Q: What does PET-OMat-S (machine-learned potential) give for cubic ScSb (scandium antimonide) (P213, #198)?
A: The volume per atom is 23.6 Å³/atom.
Experimentally, ScSb (Fm-3m) has a volume of 24.87 Å³/atom (diffraction).

Task: estimate the r²SCAN result for monoclinic MgBa5 (C2/m, #12).
Answer: volume per atom 57.9 Å³/atom

Q: What does PBEsol give for monoclinic ZrHfGe2O8 (Pm, #6)?
A: The volume per atom is 11.3 Å³/atom.

Q: What does r²SCAN give for nickel orthosilicate spinel (P = 20 GPa)?
A: The volume per atom is 8.6 Å³/atom.
In experiments on Ni2SiO4 (Fd-3m) at ambient pressure, the volume is 9.30 Å³/atom (296 K, diffraction).

Task: estimate the SOGGA result for Hf6NiGa2 (P-62m) (-1% uniaxial strain along [0001]).
Answer: volume per atom 18.4 Å³/atom

Q: What does LDA give for orthorhombic Be3MgS3Se (Pmm2, #25)?
A: The volume per atom is 16.3 Å³/atom.

Q: What does r²SCAN give for hexagonal GaCaAsO (P63mc, #186)?
A: The volume per atom is 18.9 Å³/atom.

Task: estimate the rVV10 result for monoclinic C10H4Sb2S2 (P21/c, #14).
Answer: volume per atom 13.9 Å³/atom

Q: What does MACE-MPA-0 (machine-learned potential) give for rhombohedral Sn2Pd3Ag3 (R3m, #160)?
A: The volume per atom is 17.8 Å³/atom.

Q: What does r²SCAN+D3(BJ) give for tetragonal LuSi2 (lutetium disilicide) (I41/amd, #141)?
A: The volume per atom is 17.9 Å³/atom.
In the lab, LuSi2 (P6/mmm) shows a volume of 16.31 Å³/atom (diffraction).

Task: estimate the r²SCAN+D3(BJ) result for 6R-tantalum diselenide (under uniaxial strain of -1% in the [11-20] direction).
Answer: volume per atom 21.8 Å³/atom
Experimentally, unstrained TaSe2 (P63/mmc) has a volume of 21.58 Å³/atom (diffraction).

Q: What does SevenNet-l3i5 (machine-learned potential) give for trigonal TaHfYO6 (P-31c, #163)?
A: The volume per atom is 13.5 Å³/atom.

Q: What does SevenNet-0 (machine-learned potential) give for BaAuP (P-6m2)?
A: The volume per atom is 26.5 Å³/atom.

Q: What does r²SCAN give for hexagonal Co7Ti (P-6m2, #187) ((0001)-plane biaxial strain: +1.5%) (remark: doubtful)?
A: The volume per atom is 11.3 Å³/atom.

Q: What does PET-MAD-S 1.6+D3(BJ) (machine-learned potential) give for monoclinic C5H5ClIN (P21/m, #11)?
A: The volume per atom is 14.1 Å³/atom.
In experiments on C5H5ClIN (P21/m), the volume is 14.63 Å³/atom (295 K, diffraction).

Q: What does PET-OMat-S (machine-learned potential) give for Cr3Sn (Pm-3n)?
A: The volume per atom is 13.6 Å³/atom.

Task: estimate the mBEEF result for C15 Cr2Nb (Fd-3m, #227) (P = 4.5 GPa).
Answer: volume per atom 13.1 Å³/atom
Experiment gives Cr2Nb (Fd-3m) at ambient pressure a volume of 14.13 Å³/atom (diffraction).

Q: What does PET-MAD-S 1.6 (machine-learned potential) give for Ga2Al3P5 (R3m) (+2.4% uniaxial strain along [11-20])?
A: The volume per atom is 20.7 Å³/atom.

Q: What does r²SCAN give for orthorhombic CuPtRhTi (Pmmm, #47) (P = 6 GPa)?
A: The volume per atom is 13.5 Å³/atom.

Q: What does PBEsol give for tetragonal NbSbO5 (P4/nmm, #129)?
A: The volume per atom is 14.1 Å³/atom.

Task: estimate the r²SCAN result for rhombohedral AgPd2PtMg4 (R-3m, #166).
Answer: volume per atom 16.1 Å³/atom

Task: estimate the r²SCAN result for tetragonal CuCo2NbTi (P42/mnm, #136).
Answer: volume per atom 13.4 Å³/atom

Task: estimate the r²SCAN result for hexagonal VKSe2 (P63/mmc, #194).
Answer: volume per atom 21.5 Å³/atom

Q: What does LDA give for ZrGeO4 (Cmmm)?
A: The volume per atom is 10.8 Å³/atom.
Measurements on ZrGeO4 (I41/a) find a volume of 10.41 Å³/atom (diffraction).

Task: estimate the HSE06 result for triclinic Hg2Ag3CuSi2S8 (P1, #1).
Answer: volume per atom 21.8 Å³/atom

Q: What does r²SCAN give for rock-salt CdTe (Fm-3m) (+1.5% biaxial strain in the (111) plane)?
A: The volume per atom is 28.6 Å³/atom.
Experimentally, unstrained CdTe (F-43m) has a volume of 34.01 Å³/atom (diffraction).

Task: estimate the r²SCAN+rVV10 result for Zr3O (P6322).
Answer: volume per atom 17.8 Å³/atom
In the lab, Zr3O (R-3c) shows a volume of 17.83 Å³/atom (diffraction).

Task: estimate the PBEsol result for trigonal TaMg2Se3 (P-3m1, #164).
Answer: volume per atom 19.0 Å³/atom

Q: What does r²SCAN+rVV10 give for trigonal ZrTi2Se5Te (P3m1, #156)?
A: The volume per atom is 24.3 Å³/atom.

Task: estimate the r²SCAN result for tetragonal NiCoCaSi2 (P42/mmc, #131).
Answer: volume per atom 14.9 Å³/atom

Task: estimate the SevenNet-l3i5 (machine-learned potential) result for monoclinic Zn2CaCs2S4 (C2/m, #12) (under uniaxial strain of +1% in the [010] direction).
Answer: volume per atom 27.8 Å³/atom

Q: What does EAM (force field) give for orthorhombic Ni4PtFe3 (Pmmm, #47) (under uniaxial strain of -1% in the [100] direction)?
A: The volume per atom is 11.3 Å³/atom.